First-principles data

Y3MoO6 [R-3, No. 148], +1% biaxial strain in the (10-10) plane by r2SCAN (remark: doubtful: a missing or small moment may come from starting with too little spin, or none) => mean density of states in a window of roughly ±0.4 eV centred on E_F 0.543 states/eV per atom, strain-induced change in total energy -0.414 meV per atom, mean in-plane stress σ_∥ (positive = tensile) 0.545 GPa
Cr4CP3 [C2, No. 5], at 12 GPa by optB88-vdW => mean density of states in a window of roughly ±0.4 eV centred on E_F 0.617 states/eV per atom
W2Ru4IrPt [C2, No. 5], C2 order by r2SCAN => mean density of states in a window of roughly ±0.4 eV centred on E_F 0.505 states/eV per atom, E − E(Amm2 ordering) -2.898 meV per atom
CMn2 [C2/m], spins up-up-down-down by WC => mean density of states in a window of roughly ±0.4 eV centred on E_F 0.882 states/eV per atom, largest local magnetic moment (spin contribution) 1.595 μ_B
Sc4La4Sb3As [Amm2] by PBEsol => mean density of states in a window of roughly ±0.4 eV centred on E_F 0.953 states/eV per atom
Sc4Rh8Zn2CdGa [I4/mmm, No. 139] by LDA => mean density of states in a window of roughly ±0.4 eV centred on E_F 0.436 states/eV per atom
Mo2Sn2S7Se [P3m1, No. 156], at 1 GPa by rVV10 (remark: doubtful: the average over energy may be far from the value at the Fermi level itself, and can even change the other way) => mean density of states in a window of roughly ±0.4 eV centred on E_F 0.395 states/eV per atom
BaCa2Zn11 [Immm, No. 71], +1.12% shear strain between [001] and [100] by HISS => mean density of states in a window of roughly ±0.4 eV centred on E_F 0.268 states/eV per atom
Co2AgS4 [Fd-3m] by HSE06 => mean density of states in a window of roughly ±0.4 eV centred on E_F 0.315 states/eV per atom
Ba5Ga5Sn [P-6m2, No. 187], +1.2% biaxial strain in the (0001) plane by r2SCAN+D3(BJ) => mean density of states in a window of roughly ±0.4 eV centred on E_F 0.354 states/eV per atom, strain-induced change in total energy 2.103 meV per atom, mean in-plane stress σ_∥ (positive = tensile) 0.787 GPa
ordered Ta0.5Nb0.5B2 [Pmmm, No. 47] by HSE06 (remark: doubtful) => mean density of states in a window of roughly ±0.4 eV centred on E_F 0.271 states/eV per atom
ZrTiMo2S8 [P-6m2, No. 187] by HSE06+D3(BJ) => mean density of states in a window of roughly ±0.4 eV centred on E_F 0.195 states/eV per atom
HfScZn4 [P63mc] by PBEsol => mean density of states in a window of roughly ±0.4 eV centred on E_F 0.882 states/eV per atom, Voigt–Reuss–Hill shear modulus 64.38 GPa, polycrystalline Young's modulus (Hill) 161.2 GPa, C11 194.5 GPa, C12 70.77 GPa, C13 60.87 GPa
CrIn2Se2S2 [Imma], no spin by vdW-DF2 => mean density of states in a window of roughly ±0.4 eV centred on E_F 0.853 states/eV per atom
W2MoSi5C8 [R3m, No. 160] by r2SCAN => mean density of states in a window of roughly ±0.4 eV centred on E_F 0.314 states/eV per atom
Y6Si2PTe3 [C2/m, No. 12], +1% biaxial strain in the (001) plane by r2SCAN => mean density of states in a window of roughly ±0.4 eV centred on E_F 0.230 states/eV per atom, strain-induced change in total energy 2.133 meV per atom, mean in-plane stress σ_∥ (positive = tensile) 1.273 GPa
Pb4Ge7C5 [Pm], on the lattice of Sn4Ge7C5 by PBEsol => mean density of states in a window of roughly ±0.4 eV centred on E_F 0.273 states/eV per atom
Fe4Co6MnPd5 [P-1, No. 2] by PBEsol => mean density of states in a window of roughly ±0.4 eV centred on E_F 1.079 states/eV per atom, spin polarization near the Fermi level -51.63 %, largest local magnetic moment (spin contribution) 3.338 μ_B
CoIn2 [Fddd], -1.5% uniaxial strain along [001] by r2SCAN+SOC (remark: doubtful: the average over energy may be far from the value at the Fermi level itself, and can even change the other way) => mean density of states in a window of roughly ±0.4 eV centred on E_F 0.859 states/eV per atom
high-temperature V3O5 [C2/c], at 2.5 GPa by r2SCAN => mean density of states in a window of roughly ±0.4 eV centred on E_F 0.489 states/eV per atom, spin polarization near the Fermi level 99.91 %, largest local magnetic moment (spin contribution) 1.736 μ_B; vs experiment: V3O5 (P2/c) at ambient pressure: ordered moment 0.67 μB (for V, 1.5 K, neutron powder diffraction)
Cu2CdSiS4 [Ama2] by r2SCAN => mean density of states in a window of roughly ±0.4 eV centred on E_F 0.213 states/eV per atom
Sc2Co3Al [P63/mmc, No. 194] by HSE06 (remark: doubtful: a missing or small moment may come from starting with too little spin, or none) => mean density of states in a window of roughly ±0.4 eV centred on E_F 0.430 states/eV per atom, Voigt–Reuss–Hill shear modulus 58.09 GPa, polycrystalline Young's modulus (Hill) 153.5 GPa, C11 242.4 GPa, C12 69.18 GPa, C13 102.8 GPa
LaTeO [Cmce, No. 64], +1.5% biaxial strain in the (001) plane by PBEsol => mean density of states in a window of roughly ±0.4 eV centred on E_F 0.231 states/eV per atom, strain-induced change in total energy 3.867 meV per atom, mean in-plane stress σ_∥ (positive = tensile) 1.838 GPa
Y9Al3SO2 [P-3m1, No. 164], +1.5% uniaxial strain along [0001] by HSE06 => mean density of states in a window of roughly ±0.4 eV centred on E_F 0.566 states/eV per atom
FeCo4Pt6Rh [Pmm2, No. 25] by PBEsol => mean density of states in a window of roughly ±0.4 eV centred on E_F 1.168 states/eV per atom, spin polarization near the Fermi level -40.21 %, largest local magnetic moment (spin contribution) 2.988 μ_B
V3Cr4 [R-3, No. 148] by PBEsol => mean density of states in a window of roughly ±0.4 eV centred on E_F 0.857 states/eV per atom
La3Rh2ZnGa2 [Imm2, No. 44] by optB88-vdW => mean density of states in a window of roughly ±0.4 eV centred on E_F 0.766 states/eV per atom
Ni12AlP3 [P4/mmm] by rMS-RPBEl => mean density of states in a window of roughly ±0.4 eV centred on E_F 0.760 states/eV per atom
Au2SnBi [P3m1, No. 156] by HSE06 => mean density of states in a window of roughly ±0.4 eV centred on E_F 0.340 states/eV per atom
Ge3Sc2Se3Te3 [R3m, No. 160], +2.4% biaxial strain in the (0001) plane by rev-vdW-DF2 => mean density of states in a window of roughly ±0.4 eV centred on E_F 0.282 states/eV per atom, strain-induced change in total energy 8.054 meV per atom, mean in-plane stress σ_∥ (positive = tensile) 1.985 GPa
Y3As2Bi [P-3m1, No. 164], P-3m1 order with 17% unlike pairs by r2SCAN => mean density of states in a window of roughly ±0.4 eV centred on E_F 0.137 states/eV per atom, E − E(P-3m1 order, 33% unlike pairs) -1.610 meV per atom
Sc6Zn4CdSi [Cmmm] by r2SCAN => mean density of states in a window of roughly ±0.4 eV centred on E_F 0.645 states/eV per atom, Voigt–Reuss–Hill shear modulus 45.84 GPa, polycrystalline Young's modulus (Hill) 116.2 GPa, Poisson's ratio (Voigt–Reuss–Hill average) 0.267, longitudinal wave velocity of the polycrystalline aggregate 5.403 km s⁻¹, polycrystalline shear wave velocity 3.047 km s⁻¹